[r²SCAN] In2Ca6O (space group Fm-3m, cubic), C_{O}, 1 in 4 (remark: doubtful): mean density of states in a window of roughly ±0.4 eV centred on E_F = 0.727 states/eV per atom
[MVS] (1 0 0) MgCs2Cl4 surface (space group I4/mmm, tetragonal), 12.6 Å film: ionization energy = 6.2 eV
[HSE06] Sn2Zn2Ag4S2Te5I (space group P1, triclinic), far pair: calculated energy gap between occupied and unoccupied states = 0.502 eV
[AM05] Ta2ScYO8 (space group C2, monoclinic), N_{O} (site 4 of 4), 1 in 16: net spin magnetic moment per cell = 1 μB, largest local magnetic moment (spin contribution) = 0.624 μB
[r²SCAN] Ag4Zn (space group C2/m), In substituting for Zn, 1 in 7: a = 4.848 Å, b = 14.89 Å, lattice constant c = 2.930 Å, average of the 12 shortest interatomic distances from the doping site = 2.915 Å, relative change in volume per atom = 1.370 %
[LDA] (11-20) Y2SiSe surface (space group R-3m, rhombohedral), 6.1 Å film (remark: doubtful: it includes the strain energy of another functional's geometry): surface energy σ = 1.6 J/m2
[HSE06] Rh4Zr4Sb3As (space group P-43m, cubic): ΔE_f = -1.3 eV per atom
[r²SCAN+D3(BJ)] ZnRhRuTi (space group P4mm, tetragonal), neutral V_{Ti}, 32-atom cell, from the pure elements: E_f = 5.2 eV
[BEEF-vdW] AlGa5Si6P6 (space group Cm) (remark: doubtful): m_e* = 0.34 m₀
[WC] MnTiSb (space group P4/nmm, tetragonal): calculated bandgap energy = 0.0 eV
[DD-RSH-CAM] In2S3 (space group I4_1/amd, tetragonal), Se_{S} (site 1 of 3), 1 in 24: calculated max. energy gap near E_F = 1.946 eV, calculated energy gap between occupied and unoccupied states = 1.946 eV [experiment: undoped In2S3 (I41/amd): band gap 2.12 eV (powder, optical characterisation)]
[rVV10] WTe2 (space group Pmn21), sheet, 1 layer: cleaving energy = 0.4 J/m2